Calculated properties

GGA-PBEsol predicts that orthorhombic Ti-Al-W compound TiAlW$_4$ [Cmme] (superlattice period 2 + 2) has a density of states within about 0.4 eV of the Fermi level of 0.706 states/eV per atom. PW91 gives a sheet of PtClBr (two layers, parallel, Br over Br) (remark: doubtful) a work function of 5.4 eV. GGA-PBE gives Mg2Pt2TlHgSi2 [P3m1] (3 + 3 superlattice) a volume of 21 Å³/atom. r²SCAN gives Mg2ZnCdHg2Te6 [Pmm2] (1 + 1 superlattice) a hole mass (harmonic mean over directions) of 0.229 m_e. PBE+D3 gives an isolated sheet of Sb₂SSeTe (parallel-stacked bilayer, Te on top of S) (remark: doubtful) an electron affinity of 5.6 eV. PBE0@PBE gives a sheet of WO$_2$ (tungsten dioxide) (2L, θ = 180°, O atop W) a calculated band gap of 2.7 eV. GGA-PBEsol predicts that rhombohedral ordered KCl$_{0.5}$Br$_{0.5}$ [R$\bar{3}$m] has an electron effective mass of 0.39 m_e. MACE-MPA-0 (machine-learned potential) gives rhombohedral SbAsFeGaO$_6$ [R3] (superlattice period 1 + 1) (remark: not the ground state) an elastic constant C11 of 181.0 GPa, an elastic constant C12 of 109.5 GPa, an elastic constant C13 of 25.69 GPa, an elastic constant C33 of 114.9 GPa, an elastic constant C44 of -18.18 GPa and a highest zone-centre vibration of the computed cell of 714.1 cm⁻¹. DFT-LDA gives trigonal H$_2$Cd$_2$O$_2$BrCl [P3m1] (superlattice period 3 + 3) a hole mass (harmonic mean over directions) of 0.852 m_e. MACE-MPA-0 (machine-learned potential) predicts that orthorhombic LiSbSe$_2$ [Pmmn] has a bulk modulus of 31 GPa. r²SCAN+D3(BJ) gives a sheet of TaS$_2$ (tantalum disulfide) (two monolayers in the same orientation, sulfur above tantalum) a work function of 5.1 eV. MS2 gives orthorhombic yttrium titanium carbide YTiC$_4$ [Pmmm] a calculated band gap of 0.0 eV. PBE0@PBE gives a sheet of InGaSeTe a calculated band gap of 1.7 eV. Experimentally, OsP2 (Pnnm) has a = 5.101, b = 5.902, c = 2.918 Å (on the paper's own axes) and a density of 9.47 g/cm³ (orthorhombic). GGA-PBEsol gives marcasite-type osmium diphosphide a lattice constant a of 5.099 Å, a lattice constant b of 5.895 Å, a lattice constant c of 2.914 Å, a density of 9.563 g/cm³, a mean distance to the nearest neighbour of 2.275 Å and a mean distance from P to its 4 nearest neighbours of 2.336 Å. PET-OMat-S (machine-learned potential) gives Ni3SeS [R3] (1 + 1 superlattice) a volume of 14 Å³/atom. MS2 gives trigonal mercury lead magnesium selenide HgPbMg$_2$Se$_4$ [P3m1] (superlattice period 3 + 3) a calculated band gap of 0.2 eV.